Simulation summary

[DFT-PBEsol] Fe8Sn (I4/mmm): heat of formation = 0.07 eV/atom
[MACE-MPA-0+D3(BJ) (machine-learned potential)] Cu2SnS3 (Cmc2_1): heat of formation = -0.40 eV/atom; vs measured: Cu2SnS3 (Cc): formation enthalpy = -264 kJ/mol (from its formation enthalpy from sulphides)
[r2SCAN+SOC] Ir3Si (I4/mcm) (remark: doubtful: it includes the strain energy of another functional's geometry): heat of formation = -0.37 eV/atom; vs measured: formation enthalpy = -36.7 kcal/mol (298 K)
[r2SCAN+D3(BJ)+SOC] LuLi3Ag2 (C2/m) (remark: doubtful: it includes the strain energy of another functional's geometry): heat of formation = -0.07 eV/atom
[PET-MAD-S 1.6 (machine-learned potential)] ZnP2 (Pna2_1): heat of formation = -0.34 eV/atom; vs measured: ZnP2 (phase not stated): formation enthalpy = -24.3 kcal/mol (298 K)
[DFT-r2SCAN] KRbCoF6 (F-43m): heat of formation = -2.49 eV/atom
[DFT-r2SCAN] Cr3Fe (R-3m): heat of formation = 0.31 eV/atom
[r2SCAN+SOC] Ta5Sn (Cmmm): heat of formation = -0.05 eV/atom
[r2SCAN+rVV10] Ge2Sb4STe7 (Pm), 2D form, 1 layer: heat of formation = -0.05 eV/atom
[MACE-MPA-0 (machine-learned potential)] Ta2Pd18In3Ga (I4/mmm): heat of formation = -0.49 eV/atom
[RPA@PBEsol] V4Co3Ru (Im-3m) (remark: doubtful: it includes the strain energy of another functional's geometry): heat of formation = -0.13 eV/atom
[PET-OMat-S (machine-learned potential)] Cr2Co5Ni (I4/mmm): heat of formation = 0.04 eV/atom
[r2SCAN+D3(BJ)-ATM] Pd6Zn2B (Fm-3m): heat of formation = -0.41 eV/atom
[DFT-r2SCAN] Ca4Au2Ge (R-3m): heat of formation = -0.72 eV/atom
[PET-OMat-S (machine-learned potential)] Fe4Pt3Ni (P4/mmm): heat of formation = -0.17 eV/atom
[PET-OMat-S (machine-learned potential)] PtNi6 (R-3m): heat of formation = 0.04 eV/atom
[PET-OMAD-S (machine-learned potential)] WTi2VC4 (C2/m): heat of formation = -0.65 eV/atom
[PET-MAD-S 1.6 (machine-learned potential)] Ru5Pt2 (Immm): heat of formation = 0.05 eV/atom
[DFT (LDA)] W3Ga (Pm-3n) (remark: doubtful: it includes the strain energy of another functional's geometry): heat of formation = 0.03 eV/atom
[DFT-HSE06] Cd2ZnO3 (Imm2): heat of formation = -1.17 eV/atom
[AM05] γ-CsPbI3 (remark: doubtful: it includes the strain energy of another functional's geometry): heat of formation = -1.10 eV/atom; vs measured: formation enthalpy = -538.9 kJ/mol (solution calorimetry in DMSO)
[DFT-r2SCAN] K2SnSeTe (P2_1/m): heat of formation = -0.98 eV/atom
[DFT-r2SCAN] RbInP (C2/m): heat of formation = -0.53 eV/atom
[MACE-MPA-0 (machine-learned potential)] GdYPd6In (P3m1): heat of formation = -0.74 eV/atom